Simulation summary

Within r2SCAN meta-GGA, the GaAl4P2As3 (11-20) surface [R3m, rhombohedral] (5.9-Å-thick slab) is found to have an E_vac − E_CBM of 4.97 eV.
Within sX-LDA, a sheet of InRhBr6 [C2] (2 layers) is found to have a calculated minimum vertical band gap of 3.111 eV.
Within DFT (PBEsol), Lu2SeS [P4/mmm] is found to have a bulk modulus of 102 GPa.
A thin (0001)-oriented layer of Rh (rhodium) (around 13 angstroms thick, outermost rhodium swapped out for palladium) was studied in HSE06 hybrid DFT, where its work function Φ equals 5.02 eV.
Within r2SCAN+SOC, intermetallic Au7Ag2 [P-31m, trigonal] (remark: doubtful) is found to have a density of states within about 0.4 eV of the Fermi energy of 0.328 states/eV per atom.
A Vac_Ba^{×} center in Ba2CuO2F [R-3m, rhombohedral] (simulation box of 42 atoms) was studied in sX-LDA (remark: doubtful), where its calculated largest eigenvalue gap in the neighborhood of the Fermi level equals 1.907 eV and its calculated gap between the highest occupied and lowest unoccupied levels equals 1.907 eV.
Within DFT (PBEsol), the intermetallic PdAu2 (11-20) surface [R-3m, rhombohedral] (5.7-Å-thick slab) is found to have a work function Φ of 5.13 eV.
ordered Zr1.5Ti1.5Ir [R32, rhombohedral] was studied in AM05, where its density of states within about 0.4 eV of the Fermi energy equals 1.225 states/eV per atom.
Within r2SCAN meta-GGA, an Ag_Ru center (site 2 of 2) in intermetallic Ru3Pt5 [P4/mmm, tetragonal] (16.7% Ag-doped) is found to have a density of states within about 0.4 eV of the Fermi energy of 1.239 states/eV per atom.
A La_i^{×} center in intermetallic La2Pd4Zn3In [P-4m2, tetragonal] (simulation box of 30 atoms) was studied in OFR2, where its density of states within about 0.4 eV of the Fermi energy equals 0.578 states/eV per atom.
Within DFT (PBEsol), a neutral Mg vacancy (site 1 of 3) in Mg3Cd2Zn3S8 [Pm] (32-atom cell) (remark: doubtful: the moment doesn't fit the electron count, so bands are partly filled on this k-mesh) is found to have a total spin moment ms of the cell of 1.587 μB and a largest on-site spin moment of 0.278 μB.
An Ir_Sb^{×} center in iridium bismuth antimonide IrBiSb [P-1, triclinic] (simulation box of 36 atoms) was studied in ωB97X (remark: doubtful), where its calculated largest eigenvalue gap in the neighborhood of the Fermi level equals 4.642 eV and its calculated gap between the highest occupied and lowest unoccupied levels equals 4.642 eV.
Within HSE06 hybrid DFT, a Sn_In center in ytterbium indium carbide Yb3InC [Pm-3m, cubic] (1 of 8 replaced) is found to have a density of states within about 0.4 eV of the Fermi energy of 1.220 states/eV per atom.
ordered CoSi0.75Ge0.25 [Cm, monoclinic] was studied in M06-SX, where its density of states within about 0.4 eV of the Fermi energy equals 0.259 states/eV per atom.
Within HISS, the (110) surface of Pd5Ag2 [C2/c] (9.0 Å film) is found to have a density of states within about 0.2 eV of the Fermi energy of 0.493 states/eV per atom.
Within HSE06 hybrid DFT, the (101) surface of Ta4FePt [P4/mcc] (3.9 Å film) is found to have a calculated band-gap energy of 0.00 eV.
KRbAsOF5 [Imm2] was studied in revTPSS (remark: doubtful: it includes the strain energy of another functional's geometry), where its heat of formation equals -2.33 eV per atom.
Within MACE-MPA-0 (machine-learned potential), Ca3Ni7SiGe [R3m] is found to have a heat of formation of -0.37 eV per atom.
Within HSE12, the Pb4CdSTe4 (11-20) surface [R-3m, rhombohedral] (8.8-Å-thick slab) is found to have an IP of 5.24 eV.
Ge substituting for O (2-fold site) in ZnMoO4 [P2/c] (6.25% Ge) was studied in r2SCAN+D3(BJ), where its total spin moment ms of the cell equals 2 μB.
Within r2SCAN meta-GGA, the intermetallic MnFe4Ni (010) surface [Amm2, orthorhombic] (8.5-Å-thick slab) (remark: doubtful) is found to have a work function Φ of 3.85 eV.
the ordered InP0.6Sb0.4 (100) surface [C2, monoclinic] (14.5-Å-thick slab) was studied in HISS+SOC, where its E_vac − E_CBM equals 3.24 eV.
A Ga_Be center in beryllium zinc telluride Be3ZnTe4 [P-43m, cubic] (1 of 12 replaced) was studied in HSE06 hybrid DFT, where its calculated largest eigenvalue gap in the neighborhood of the Fermi level equals 1.474 eV, its calculated gap between the highest occupied and lowest unoccupied levels equals 0.297 eV, its total spin moment ms of the cell equals 1 μB and its largest on-site spin moment equals 0.247 μB.
Within RS-DDH, an Y_Nb center in cation-ordered rock-salt lithium orthoniobate (1 of 4 replaced) is found to have a calculated largest eigenvalue gap in the neighborhood of the Fermi level of 3.922 eV, a calculated gap between the highest occupied and lowest unoccupied levels of 1.327 eV, a total spin moment ms of the cell of 2 μB and a largest on-site spin moment of 0.565 μB.
Within r2SCAN+D3(BJ)-ATM, the (110) surface of YScCu [I4mm] (11.7 Å film) is found to have a density of states within about 0.2 eV of the Fermi energy of 1.276 states/eV per atom.
The (11-20) surface of CsNiBr3 [P63/mmc] (11.1 Å film) was studied in r2SCAN meta-GGA, where its E_vac − E_CBM equals 4.49 eV.
Within HSE06 hybrid DFT, the (100) surface of Ba2Ag2CoO2Se2 [I4/mmm] (8.1 Å film) (remark: doubtful: the cells may be in different spin or electronic states, so their differences needn't come from the stated change) is found to have a calculated band-gap energy of 1.02 eV. In experiments on bulk Ba2Ag2CoO2Se2 (I4/mmm), the band gap is 1.49 eV (optical).
A Mo_Sc center in scandium zirconium sulfide ScZrS [P4/nmm, tetragonal] (1 of 8 replaced) was studied in DFT-LDA (remark: doubtful: it includes the strain energy of another functional's geometry), where its substitution energy equals 3.31 eV.
Within r2SCAN+D3(BJ)-ATM, a two-dimensional crystal of ScI3 (scandium iodide) is found to have an IP of 6.54 eV.
Within r2SCAN meta-GGA, TaWNb2Co6Al6 [I4mm, tetragonal] (remark: doubtful: it includes the strain energy of another functional's geometry) is found to have an alloy formation enthalpy from the P4mm parent compounds TaNbCo3Al3 and WNbCo3Al3 of -24.36 meV/atom.
the Ga3NP2 (100) surface [I-4m2, tetragonal] (7.3-Å-thick slab) was studied in r2SCAN meta-GGA, where its average distance from each atom to its closest neighbor equals 2.126 angstrom, its film thickness t from the outermost nuclear positions equals 6.057 angstrom and its minimum interatomic distance equals 1.923 angstrom.
Within DFT (PBEsol), a two-dimensional crystal of niobium selenide Nb2Se3 (remark: doubtful) is found to have a work function Φ of 5.15 eV.